Simulation summary

formula	symmetry	system	method	remark	result	experimental value
ordered MoS1.2Se0.8	Cm, no. 8	-	rev-vdW-DF2	-	theoretical maximum bandgap in the neighbourhood of the Fermi energy 0.852 eV; theoretical HOMO-LUMO energy gap ΔEHL 0.852 eV	-
In3AlP3As	Cm	neutral In-on-P antisite (site 1 of 2), 32-atom cell	HSEsol	doubtful: the moment doesn't fit the electron count, so bands are partly filled on this k-mesh	theoretical maximum bandgap in the neighbourhood of the Fermi energy 0.214 eV; theoretical HOMO-LUMO energy gap ΔEHL 0.000 eV; total spin magnetic moment of the cell 1 Bohr magnetons; maximum atom-resolved spin moment 0.129 Bohr magnetons	-
Sc2BiSbTe6	Cm, no. 8	neutral Sc self-interstitial, 30-atom cell	HSE06+D3(BJ)	doubtful	theoretical maximum bandgap in the neighbourhood of the Fermi energy 0.392 eV; total spin magnetic moment of the cell 0.500 Bohr magnetons; maximum atom-resolved spin moment 0.254 Bohr magnetons	-
thortveitite-type Sc2Ge2O7	C2/m, no. 12	substitutional Cr impurity at the Ge site, 1 in 6	HSE06	-	theoretical maximum bandgap in the neighbourhood of the Fermi energy 3.864 eV; theoretical HOMO-LUMO energy gap ΔEHL 3.864 eV; total spin magnetic moment of the cell 2 Bohr magnetons; maximum atom-resolved spin moment 1.668 Bohr magnetons	-
ordered CdSe0.625Te0.375	P3m1, no. 156	neutral Se self-interstitial, 48-atom cell	HSE06	-	theoretical maximum bandgap in the neighbourhood of the Fermi energy 0.835 eV; theoretical HOMO-LUMO energy gap ΔEHL 0.835 eV	-
TiO2-II	-	-	rev-vdW-DF2	-	theoretical maximum bandgap in the neighbourhood of the Fermi energy 2.654 eV; theoretical HOMO-LUMO energy gap ΔEHL 2.654 eV	TiO2 (Pbcn): optical gap = 3.18 eV (nanostructure, roughly, taken as an indirect gap, at an unstated temperature, by EELS and diffuse reflectance, on a nanocrystalline powder)
K2PbZrTe4	P2/m, no. 10	-	DD-r²SCANH	-	theoretical maximum bandgap in the neighbourhood of the Fermi energy 0.964 eV; theoretical HOMO-LUMO energy gap ΔEHL 0.964 eV	-
Rb2ZrBr6	I4/m, no. 87	substitutional Cs impurity at the Rb site, 1 in 8	CAM-B3LYP	-	theoretical maximum bandgap in the neighbourhood of the Fermi energy 6.843 eV; theoretical HOMO-LUMO energy gap ΔEHL 6.843 eV	-
KGaSe2	C2/c, no. 15	-	GW (G0W0 from r²SCAN)	-	theoretical maximum bandgap in the neighbourhood of the Fermi energy 3.886 eV; theoretical HOMO-LUMO energy gap ΔEHL 3.886 eV	-
double perovskite Cs2NaSbCl6	Fm-3m	neutral Sb vacancy, 40-atom cell	LDA	-	theoretical maximum bandgap in the neighbourhood of the Fermi energy 2.765 eV; theoretical HOMO-LUMO energy gap ΔEHL 0.000 eV	-
Ag2HgGeS4	I-42m, no. 121	substitutional Se impurity at the S site, 1 in 16	r2SCAN	-	theoretical maximum bandgap in the neighbourhood of the Fermi energy 0.472 eV; theoretical HOMO-LUMO energy gap ΔEHL 0.472 eV	-
ordered Sb2SSe0.5Te1.5	P1, no. 1	substitutional Cl impurity at the Se site, 1 in 4	HSE06+D3(BJ)	-	theoretical maximum bandgap in the neighbourhood of the Fermi energy 0.659 eV; theoretical HOMO-LUMO energy gap ΔEHL 0.000 eV	-
ordered Cd0.875Hg0.125Se	P3m1, no. 156	-	HSE06	-	theoretical maximum bandgap in the neighbourhood of the Fermi energy 1.099 eV; theoretical HOMO-LUMO energy gap ΔEHL 1.099 eV	-
cubic Hf3N4	-	-	rev-vdW-DF2	-	theoretical maximum bandgap in the neighbourhood of the Fermi energy 1.122 eV; theoretical HOMO-LUMO energy gap ΔEHL 1.122 eV	band gap = 2.05 eV (soft X-ray absorption and emission spectroscopy)
Ca2VO3	C2/m, no. 12	substitutional Cr impurity at the vanadium site, 1 in 8	PBEsol	doubtful	theoretical maximum bandgap in the neighbourhood of the Fermi energy 0.369 eV	-
ordered Cd0.25Zn0.75S0.25Te0.75	Pm, no. 6	neutral Te vacancy (site 2 of 3), 32-atom cell	HSE06	-	theoretical maximum bandgap in the neighbourhood of the Fermi energy 1.988 eV; theoretical HOMO-LUMO energy gap ΔEHL 1.988 eV	-
MgZn3O4	Pmc21	-	r²SCAN+D3(BJ)-ATM	-	theoretical maximum bandgap in the neighbourhood of the Fermi energy 1.800 eV; theoretical HOMO-LUMO energy gap ΔEHL 1.800 eV	MgZn3O4 (alloy, P63mc): band gap = 3.83 eV (film, optical absorption)
ordered In2.5Ga0.5F4	I-4, no. 82	neutral Ga-on-In antisite (8-fold site), 28-atom cell	DD-r²SCANH	-	theoretical maximum bandgap in the neighbourhood of the Fermi energy 3.853 eV; theoretical HOMO-LUMO energy gap ΔEHL 3.853 eV	-
HfS2	Fd-3m, no. 227	-	HSE06	-	theoretical maximum bandgap in the neighbourhood of the Fermi energy 1.413 eV; theoretical HOMO-LUMO energy gap ΔEHL 1.413 eV	HfS2 (1T layered, P-3m1): band gap = 2.0 eV
Li6CoO4	P4_2/nmc, no. 137	substitutional N impurity at the O site, 1 in 16	HSE06	-	theoretical maximum bandgap in the neighbourhood of the Fermi energy 2.982 eV; theoretical HOMO-LUMO energy gap ΔEHL 2.982 eV; total spin magnetic moment of the cell 13 Bohr magnetons; maximum atom-resolved spin moment 2.797 Bohr magnetons	-
In2AlPAs2	P1, no. 1	substitutional Zn impurity at the Al site (next to 4 As), 1 in 4	TM	-	theoretical maximum bandgap in the neighbourhood of the Fermi energy 0.742 eV; theoretical HOMO-LUMO energy gap ΔEHL 0.000 eV	-
CdHg5SeTe5	P1, no. 1	neutral Te vacancy (site 5 of 5), 24-atom cell	HISS	-	theoretical maximum bandgap in the neighbourhood of the Fermi energy 1.000 eV; theoretical HOMO-LUMO energy gap ΔEHL 1.000 eV	-
monoclinic double perovskite Sr2CaMoO6	-	-	HSE06	-	theoretical maximum bandgap in the neighbourhood of the Fermi energy 3.872 eV; theoretical HOMO-LUMO energy gap ΔEHL 3.872 eV	band gap = 2.7 eV (powder, diffuse reflectance)
ordered ZnS0.5Te0.5	P3m1, no. 156	-	DD-r²SCANH	-	theoretical maximum bandgap in the neighbourhood of the Fermi energy 1.619 eV; theoretical HOMO-LUMO energy gap ΔEHL 1.619 eV	ZnS0.5Te0.5 (alloy): band gap = 2.36 eV
SrZrO3	Pnma, no. 62	-	HSE06	-	theoretical maximum bandgap in the neighbourhood of the Fermi energy 5.334 eV; theoretical HOMO-LUMO energy gap ΔEHL 5.334 eV	-
SrAl4O7	C2/c, no. 15	-	HSE06	-	theoretical maximum bandgap in the neighbourhood of the Fermi energy 5.561 eV; theoretical HOMO-LUMO energy gap ΔEHL 5.561 eV	SrAl4O7 (C2/c): optical gap = 5.11 eV (powder, doped with 15% Dy3+, combustion synthesis, UV absorption)
thortveitite-type Sc2Si2O7	-	substitutional vanadium impurity at the Si site, 1 in 8	LDA	doubtful	theoretical maximum bandgap in the neighbourhood of the Fermi energy 3.115 eV	-
LaNbO4	P2_1, no. 4	-	SCAN	-	theoretical maximum bandgap in the neighbourhood of the Fermi energy 3.502 eV; theoretical HOMO-LUMO energy gap ΔEHL 3.502 eV	LaNbO4 (C2/c): optical gap = 4.35 eV (from a fit that allows for excitons, at an unstated temperature, by diffuse reflectance, on a powder)
ordered MoS0.5SeTe0.5	-	substitutional Sb impurity at the Te site in a sheet, 12.5% Sb	HSE06	-	theoretical maximum bandgap in the neighbourhood of the Fermi energy 1.040 eV; theoretical HOMO-LUMO energy gap ΔEHL 0.650 eV; total spin magnetic moment of the cell 1 Bohr magnetons; maximum atom-resolved spin moment 0.308 Bohr magnetons	-
high-temperature BaSiO3	-	substitutional Ga impurity at the Si site, 1 in 8	HSE06	-	theoretical maximum bandgap in the neighbourhood of the Fermi energy 4.244 eV; theoretical HOMO-LUMO energy gap ΔEHL 1.702 eV; total spin magnetic moment of the cell 1 Bohr magnetons; maximum atom-resolved spin moment 0.778 Bohr magnetons	-
SrMgGe	Pnma, no. 62	substitutional Bi impurity at the Ge site, 1 in 8	LAK	-	theoretical maximum bandgap in the neighbourhood of the Fermi energy 0.321 eV; theoretical HOMO-LUMO energy gap ΔEHL 0.000 eV	-
ordered ZnS0.4Se0.2Te0.4	R3m, no. 160	neutral Zn vacancy (next to 3 S and 1 Se), 40-atom cell	HSE06	-	theoretical maximum bandgap in the neighbourhood of the Fermi energy 2.039 eV; theoretical HOMO-LUMO energy gap ΔEHL 0.000 eV	-